crystal; symmetry; system; theory; remark; result; measured
KF; Fm-3m; -; WC; -; computed Eg^dir 5.973 eV; band gap = 10.7 eV (rocksalt)
intermetallic Mn₃Ir; P6₃/mmc; (0001) slab, film thickness 7.9 Å; DFT-LDA; doubtful; surface energy per unit area 3.22 J m-2; -
LuNi₂B₂C; I4/mmm; (100) slab, film thickness 5.2 Å; SevenNet-l3i5 (machine-learned potential); -; surface energy per unit area 1.93 J m-2; -
rock-salt RbCl; Fm-3m; -; DFT (PBEsol); -; volume per atom 35.0 Å³ per atom; volume = 35.60 Å³/atom (diffraction)